{"formula": "rhombohedral Cd3HgS3Te", "sg": "R3m", "xc": "r2SCAN", "remark": "without LO-TO splitting", "ω_max(Γ) [1/cm]": 264}
{"formula": "AlB2-type titanium diboride", "xc": "HISS", "computed band gap Eg [eV]": 0.0, "measured": "band gap 0 eV (a metal, no gap)"}
{"formula": "monoclinic Rb2AuCuSe2", "sg": "C2/m", "case": "-1% uniaxial strain along [100]", "xc": "PET-MAD-S 1.6 (machine-learned potential)", "atomic volume [Å³ per atom]": 34}
{"formula": "hexagonal Fr3OI", "sg": "P6_3/mmc", "xc": "r2SCAN", "cell parameter a [angstrom]": 8.315, "unit cell dimension c [angstrom]": 7.304, "calculated density [g/cc]": 6.166, "mean nearest-neighbour distance [angstrom]": 3.149, "average distance from I to its 12 nearest neighbors [angstrom]": 4.308}
{"formula": "trigonal TaWMo4", "sg": "P-3m1", "xc": "optB88-vdW", "computed band gap Eg [eV]": 0.0}
{"formula": "BaNaMg2In2", "sg": "P-3m1", "xc": "r2SCAN", "ab-plane electron-phonon resistivity at 300 K [μΩ·cm]": 35.32, "phonon-induced electrical resistivity in the c direction at 300 K [μΩ·cm]": 111.0, "EPC constant λ": 0.539, "average distance an electron travels between collisions at 300 K [nm]": 4.807}
{"formula": "trigonal CsGeSbCl6", "sg": "P312", "xc": "PBEsol", "G_Hill [GPa]": 3.75, "VRH Young's modulus [GPa]": 10.32, "C11 [GPa]": 22.61, "C12 [GPa]": 15.99, "C13 [GPa]": 10.02}
{"formula": "Ba2Ag5LaSe5S", "sg": "Cm", "case": "+0.5% biaxial strain in the (010) plane", "xc": "r2SCAN", "cell parameter a [angstrom]": 14.49, "cell length b [angstrom]": 4.380, "unit cell dimension c [angstrom]": 11.64, "calculated density [g/cc]": 6.217, "mean nearest-neighbour distance [angstrom]": 2.744, "minimum first-shell distance around Ba [angstrom]": 3.297}
{"formula": "monoclinic Sb3GaSe4Te2", "sg": "Cm", "xc": "HLE17", "hole eff. mass (directional harmonic avg.) [m₀]": 0.410}
{"formula": "rhombohedral Cd2ScIn3O8", "sg": "R-3m", "xc": "HSE06", "remark": "doubtful: it includes the strain energy of another functional's geometry", "energy of mixing ΔE_mix (reference states: CdIn2O4 and CdSc2O4, both in space group Fd-3m) [meV per atom]": 15.69}
{"formula": "tetragonal AuInPd2", "sg": "P4/mmm", "xc": "PET-OMat-S (machine-learned potential)", "remark": "without LO-TO splitting", "ω_max(Γ) [1/cm]": 156}
{"formula": "rhombohedral KNa2LaI6", "sg": "R3", "case": "+1% biaxial strain in the (0001) plane", "xc": "PBEsol", "atomic volume [Å³ per atom]": 42}
{"formula": "Ba2CaMgZn2Se6", "sg": "C2/m", "xc": "PET-OMat-S (machine-learned potential)", "Debye temperature from elastic constants [K]": 213.2}
{"formula": "Ru3Pt2Ni", "sg": "P4/mmm", "case": "+1.5% biaxial strain in the (100) plane, other dimensions held", "xc": "r2SCAN", "mean nearest-neighbour distance [angstrom]": 2.627, "minimum first-shell distance around Pt [angstrom]": 2.686, "maximum distance from Pt to its first-shell neighbors [angstrom]": 2.785}
{"formula": "monoclinic InCu2Bi", "sg": "Pm", "case": "at 8 GPa", "xc": "r2SCAN", "DOS near EF (about ±0.2 eV) [states/eV per atom]": 0.317, "mean magnitude of the group velocity on the Fermi surface [10⁵ m/s]": 10.82}
{"formula": "rhombohedral moly disulfide", "case": "at 1 GPa", "xc": "PET-MAD-S 1.6+D3(BJ) (machine-learned potential)", "lowest optical-branch frequency at the BZ center (negative for an imaginary mode) [1/cm]": 263.5}
{"formula": "orthorhombic BaSr5Si2O10", "sg": "Fmm2", "case": "-3.6% biaxial strain in the (001) plane", "xc": "r2SCAN", "strain energy Es [meV per atom]": 21.58, "mean biaxial stress (tension positive) [GPa]": -6.726}
{"formula": "Hf4C2SiSn", "sg": "P-6m2", "xc": "r2SCAN", "cell parameter a [angstrom]": 3.302, "unit cell dimension c [angstrom]": 13.88, "calculated density [g/cc]": 11.21, "mean nearest-neighbour distance [angstrom]": 2.439}
{"formula": "rhombohedral graphite (C)", "sg": "R-3m", "case": "+2% uniaxial strain along [11-20]", "xc": "rVV10", "atomic volume [Å³ per atom]": 9, "measured": "unstrained C (R-3m): volume 8.74 Å³/atom (diffraction)"}
{"formula": "orthorhombic KScHf2O6", "sg": "Imm2", "xc": "AM05", "computed smallest valence-to-conduction band gap at the same k-point [eV]": 4.051}
{"formula": "rhombohedral ZnAl2TiO6", "sg": "R3", "xc": "LDA", "formation enthalpy [eV/atom]": -3.0}
{"formula": "Cd4SeTe3", "sg": "Amm2", "xc": "M06-HF", "computed band gap Eg [eV]": 6.2}
{"formula": "tetragonal Ti2As", "sg": "I4/mmm", "xc": "HISS", "computed band gap Eg [eV]": 0.0}
{"formula": "hexagonal titanium(IV) telluride", "sg": "P6_3mc", "xc": "LDA", "lowest optical-branch frequency at the BZ center (negative for an imaginary mode) [1/cm]": 22.21}
{"formula": "Zn2Si2SbAs3", "sg": "C2", "xc": "PBEsol", "remark": "doubtful", "mean electronic dielectric constant ε∞": 14.48, "directionally averaged long-wavelength refractive index": 3.805}
{"formula": "orthorhombic MnCoPtNi", "sg": "Pmmm", "xc": "HSE06", "atomic volume [Å³ per atom]": 14}
{"formula": "trigonal ordered ZrS0.25Te1.75", "sg": "P3m1", "xc": "r2SCAN+rVV10", "G_Hill [GPa]": 15.79, "VRH Young's modulus [GPa]": 40.44, "C11 [GPa]": 92.14, "C12 [GPa]": 32.99, "C13 [GPa]": 11.55, "C33 [GPa]": 30.29}
{"formula": "trigonal Ta2MoSe4Te2", "sg": "P3m1", "case": "-2.4% uniaxial strain along [11-20]", "xc": "LDA", "DOS near EF (about ±0.2 eV) [states/eV per atom]": 0.649}
{"formula": "Cs2AgTlCl2F4", "sg": "I4/mmm", "xc": "r2SCAN", "hole eff. mass (directional harmonic avg.) [m₀]": 1.016, "frequency of the highest optical mode at Γ in the computed cell [1/cm]": 363.0}
{"formula": "orthorhombic ordered Zr1.5Ti0.5N", "sg": "Amm2", "xc": "vdW-DF", "atomic volume [Å³ per atom]": 16}
{"formula": "tetragonal Al2GeSe", "sg": "I-42d", "case": "+3% biaxial strain in the (001) plane", "xc": "PBEsol", "strain energy Es [meV per atom]": 11.06, "mean biaxial stress (tension positive) [GPa]": 2.412}
{"formula": "2-manganese tetraphosphide", "sg": "P-1", "case": "-1% biaxial strain in the (010) plane", "xc": "mTASK", "computed band gap Eg [eV]": 0.9, "measured": "unstrained MnP4 (monoclinic 8-layer (8L), C2/c): band gap 0.28 eV (single crystal, thermal gap, twice the resistivity activation energy, resistivity vs temperature)"}